Computed values

With DFT-PBE, we obtain for Bi2Al4O9 (Pbam) an average volume per atom of 12 A^3/atom. Experiment gives it a volume of 11.91 Å³/atom (300 K, diffraction).

Calculations on Nb4RuAlC2 (P-3m1) with DFT (LDA) yield an average volume per atom of 14 A^3/atom.

With PET-OMAD-S (machine-learned potential), we obtain for ZrNbCN (P4/mmm) an average volume per atom of 11 A^3/atom.

With DFT-PBEsol, we obtain for HfTa3NbC5 (I4mm) (-0.75% biaxial strain in the (100) plane) an average volume per atom of 11 A^3/atom.

Calculations on K2NiF4-type Sr2MnO4 with DFT-r2SCAN yield an average volume per atom of 13 A^3/atom. Measurements on Sr2MnO4 (I4/mmm) find a volume of 12.80 Å³/atom (diffraction).

Calculations on InGaSeS (P3m1, No. 156) (P = 1 GPa) with PBE+D3(BJ) yield an average volume per atom of 25 A^3/atom.

Calculations on Ga3PAsSb (P3m1, No. 156) (+0.75% biaxial strain parallel to (0001)) with DFT-PBEsol yield an average volume per atom of 24 A^3/atom.

With rev-vdW-DF2, we obtain for hcp indium (P6_3/mmc, No. 194) an average volume per atom of 28 A^3/atom. In experiments on In (I4/mmm), the volume is 25.49 Å³/atom (diffraction).